- trigonal PtSeTe (space group P-3m1), ordered, space group P-3m1, 25% unlike pairs: PET-OMAD-S (machine-learned potential) (remark: doubtful: it includes the strain energy of another functional's geometry) energy per atom referenced to the P-3m1-ordered phase with 50% unlike pairs 10.27 meV atom⁻¹
- orthorhombic CdMnZnSe3 (space group Imm2): AM05 (remark: not the ground state) magnetic moment 0.83 μB/atom
- trigonal BaSrCdAs2 (space group P3m1): PET-MAD-S 1.6 (machine-learned potential) lowest zone-center optical phonon frequency (negative if imaginary) 53.80 1/cm
- Ag (space group Fm-3m): rSCAN average volume per atom 17.3 Å³/atom [measured: volume 17.06 Å³/atom (diffraction)]
- cubic perovskite PbHfO3: PET-MAD-S 1.6 (machine-learned potential) average volume per atom 14.1 Å³/atom [measured: PbHfO3 (Pbam): volume 13.97 Å³/atom (diffraction)]
- rhombohedral MgB2HfO6 (space group R-3): GGA-PBEsol formation energy -2.94 eV atom⁻¹
- trigonal CaZn2P2 (space group P-3m1), -0.75% equibiaxial strain in (11-20): HSE06@PBE calculated E_g 1.44 eV
- TiCr3S6 (space group R3): GGA-PBEsol magnetic moment 0.20 μB/atom